Simulation summary

crystal; symmetry; case; functional; remark; calculated energy band gap [eV]; experimental value
Na₄KI₅ (110); #139; 9.8 Å film; HSEsol; -; 4.64; -
PbSnSSe; R-3m; -; HSE06 hybrid DFT; -; 0.23; -
GaPd₂BaSb (100); #129; 6.9 Å film; r2SCAN meta-GGA; -; 0.00; -
PtSiS; -; (100) film, about 9 Å thick, with Se for the outermost S; r2SCAN meta-GGA; -; 0.45; -
Al₃CuAg₄ (110); #10; 7.4 Å film; HSEsol; -; 0.00; -
PtMg₂SrGe (100); #107; 4.4 Å film; r2SCAN meta-GGA; -; 0.00; -
W₂Nb₄Si₃Ge; #38; -; vdW-DF3-opt1; -; 0.00; -
In₂GeTe₆; #15; -; HSE06 hybrid DFT; -; 1.15; -
Si (010); #11; 7.7 Å film, hydrogen-capped; N12-SX; -; 2.80; bulk Si (phase not stated): band gap = 1.1 eV (indirect, bulk)
Zn₂Ge₂Sb₃P; #5; -; HSE06 hybrid DFT; -; 0.81; -
Co2Pt3Cu; P4/mmm; (101) surface, 5.2 Å film; HSE12; -; 0.00; -
CoIr₂Ti₄ (0001); #166; 13.8 Å film; HSE06 hybrid DFT; -; 0.00; -
SrPb2F6; Immm; (001) surface, 6.2 Å film; HSE06 hybrid DFT; -; 5.33; -
Co₄Ir; #139; -; PBEsol+DMFT; -; 0.00; -
BaPt2Sb2; C2/m; (110) surface, 4.8 Å film; HSE06 hybrid DFT; -; 0.00; bulk BaPt2Sb2 (monoclinic variant of CaBe2Ge2 type, C2/m): band gap = 0 eV (a metal, no gap)
PdIr₂Si₂ (100); #127; 14.0 Å film; HSE06 hybrid DFT; -; 0.00; -
ScBr₃; #148; 2D sheet, 4 layers; HSE12; -; 4.70; bulk ScBr3 (R-3): optical gap = 3.5 eV (p to d band edge, approximate, optical absorption)
Ga4P3Sb; Cm; -; DFT (PBEsol); -; 0.28; -
Ti₂GeSi₃ (110); #25; 6.7 Å film; HSE06 hybrid DFT; -; 0.00; -
L12 Sn₃U (111); -; 5.2 Å film; HSE06 hybrid DFT; not the ground state; 0.00; bulk Sn3U (Pm-3m): band gap = 0 eV (a metal, no gap)
Mg8Sb3AsN2; Amm2; -; HSE06 hybrid DFT; -; 0.00; -
WTe2; P-6m2; sheet, 2 layers; HSE06 hybrid DFT; -; 1.45; WTe2 (1T', 6-layer polytype): band gap = 0.06 eV (quantum spin Hall monolayer on bilayer graphene/6H-SiC, scanning tunneling spectroscopy)
Cd₃Mg₂SSe₄; #8; -; r2SCAN meta-GGA; -; 1.58; -
In₅Nb₂; -; film with its surfaces parallel to the (100) planes, about 10 Å thick, with Al for the outermost In; r2SCAN meta-GGA; -; 0.00; -